First-principles data

Formula  Space group  System  Functional  Remark  Result  lab value
CsOCN  P4mm  -  HSE06 hybrid DFT  -  calculated smallest direct band-gap energy Eg,dir 5.68 eV  -
LuKS2  R-3m  -  HSE06 hybrid DFT  -  net magnetization 0.00 μB/atom  -
PbCaBr4  P21212  -  r2SCAN meta-GGA  -  CBM effective mass 1.98 mₑ  -
Cu3TaSe3S  R3m  -  GGA-PBE  -  D_calc 5.79 g/cm³; signed distance to the hull of all other phases (positive above) -1 meV/atom; cohesive energy (E_coh) 4.25 eV per atom  -
ordered Hg0.25Zn0.75O  C2/c  -  r²SCAN+rVV10  -  mean atomic volume 13.2 Å³/atom  -
Hf2Ru3As2  R3m  -  r²SCAN with spin-orbit coupling  -  E_inv (r2SCAN, negative for inverted bands) -0.57 eV  -
AuSbTe  C2/m  -  r2SCAN meta-GGA  -  net magnetization 0.00 μB/atom  -
SrSb2  Fd-3m  -  GGA-PBEsol  -  D_calc 5.97 g/cm³; total density of states (TDOS) at EF 0.59 per eV per atom  -
ZrCu2Ba2S5  C2/m  -  r²SCAN, of the electrons alone, at long wavelengths  -  optical birefringence 0.431; refractive index n 2.818  -
Sn2In2Ca  Cmmm  wavelength: 300, thickness: 10  GGA-PBE  -  chroma √(a*² + b*²) 3; flat-surface absorptance averaged over the solar spectrum 17 %; T_vis (daylight, 10 nm thick film) 20 %; hyperbolic window width ΔE 0.00 eV; polarization contrast in reflectance at 300 nm 2 points  -
rhombohedral NbLiO3  R3c  -  r2SCAN meta-GGA  -  ε(0) 34.4  static permittivity 28 (single crystal, along polar axis)
NbNaSe2  P63/mmc  -  r2SCAN meta-GGA  -  ε(0) 13.4  -
NbTe2Se  P21/m  -  r²SCAN+rVV10  -  mean atomic volume 26.5 Å³/atom  -
NaAl2TaN4  R-3m  -  r2SCAN meta-GGA  -  D_calc 5.71 g/cm³; signed distance to the hull of all other phases (positive above) 123 meV/atom; cohesive energy (E_coh) 5.67 eV per atom  -
GaAg2Se2I  Cc  -  r²SCAN+rVV10, averaged at 300 K  -  direction-averaged hole mass 0.76 mₑ  -
CaGaAl  P-6m2  -  r²SCAN, from the optical spectrum  -  Drude plasma energy ħω_p 5.28 eV  -
half-Heusler RhScTe  -  -  r2SCAN meta-GGA  -  hole effective mass in the heaviest direction 0.31 mₑ; DOS effective mass md* for holes 0.96 mₑ; splitting between the top two valence bands at the VBM 0.00 eV; closest approach in energy of the top valence band to the next lower band around the VBM 0.00 eV; Nv*K* (electrons) 4.9  -
BaCs4As2  P42/mcm  -  r²SCAN+rVV10  -  mean atomic volume 42.4 Å³/atom  -
Ru2LaGeAs  I4mm  -  r2SCAN meta-GGA  -  net magnetization 0.00 μB/atom  -
Y2P  R-3m  -  r2SCAN meta-GGA  -  line resistivity at 8 nm linewidth and 300 K (square cross-section, r2SCAN) 44.3 μΩ cm; electron–phonon resistivity ρe-ph at 300 K times mass density 157.8 μΩ cm g/cm³  -
BaLi4Te2  R-3m  -  a learned potential, on a structure that the potential relaxed and DFT didn't  -  MLIP-relaxed volume (no DFT relaxation) 24.74 Å³/atom; formation energy from a machine-learning potential on its own relaxed structure without DFT relaxation -1.001 eV per atom; energy relative to competing phases from a machine-learning potential, on a geometry optimized with the potential but not with DFT 117 meV/atom  -
Ca10O25P6  P-6  -  r2SCAN meta-GGA  -  mean atomic volume 12.9 Å³/atom  -
Th2MgN2S2  R-3m  -  r2SCAN meta-GGA  -  formation energy from the elements -2.08 eV per atom  -
PtK2H5  P4/mmm  -  r²SCAN+rVV10  -  D_calc 3.78 g/cm³; signed distance to the hull of all other phases (positive above) 45 meV/atom; cohesive energy (E_coh) 2.89 eV per atom; total density of states (TDOS) at EF 0.10 per eV per atom  -
Hg4K  I4/mmm  -  r2SCAN meta-GGA  -  formation energy from the elements -0.20 eV per atom  Hg4K (phase not stated): formation enthalpy -90 kJ/mol
Pd3LiH4  Pm-3m  -  GGA-PBEsol  -  mean atomic volume 8.1 Å³/atom  -
ScCsSe2  R-3m  gap: own, wavelength: 589, thickness: 500  r²SCAN+rVV10 with independent particles and r²SCAN+rVV10's gap, where absorption reaches 1 per μm  by direct transitions alone, 0.78 eV above the indirect gap  absorption onset (α = 1 μm⁻¹) 2.39 eV  -
Nb2MgPb3O9  Cmmm  -  r2SCAN meta-GGA  -  D_calc 8.22 g/cm³; signed distance to the hull of all other phases (positive above) 42 meV/atom; cohesive energy (E_coh) 5.52 eV per atom  Nb2MgPb3O9 (Pm-3m): density 8.02 g/cm³
PtAc  Pnma  -  PBEsol, at 300 K with vibrations  -  PBEsol volume at 300 K including vibrational effects 26.94 Å³/atom  -
TlCu2Te2  I4/mmm  -  r²SCAN+rVV10  -  mean atomic volume 24.3 Å³/atom  -
La2OSeF2  R-3m  -  DD-r²SCANH with spin-orbit coupling  -  Eg^dir − Eg (DD-r2SCANH) 0.29 eV  -
Rb2Te3  Pnma  -  r2SCAN meta-GGA  -  mean atomic volume 41.9 Å³/atom  volume 40.83 Å³/atom (diffraction)